| Crystal | Symmetry | Method | Result | experiment |
|---|---|---|---|---|
| NaBaAs2 | No. 62 | r2SCAN+rVV10 | formation energy per atom -0.88 eV/atom | - |
| La2GeI2 | No. 164 | r2SCAN+rVV10 | average volume per atom 37.7 Å³/atom | volume = 37.29 Å³/atom (diffraction) |
| NbW4Si10 | No. 139 | DFT (r2SCAN) | unscreened Drude plasma energy 3.07 eV; lowest bare plasma energy over all polarisations 2.30 eV; percentage of solar radiation absorbed by an opaque slab 55 %; fraction of daylight transmitted by a 10-nm-thick film 23 %; spectral width of the indefinite-permittivity range 0.00 eV; mean interband ε″ (800–2500 nm) 8.9 | - |
| Ag3Ga | No. 59 | DFT (r2SCAN) | occupation n_4d per Ag atom 9.8; EF-referenced center of mass of the occupied Ag 4d partial DOS -5.06 eV; occupation n_4s per Ga atom 1.5; EF-referenced center of mass of the occupied Ga 4s partial DOS -6.37 eV; occupation n_4p per Ga atom 2.6; EF-referenced center of mass of the occupied Ga 4p partial DOS -3.25 eV | - |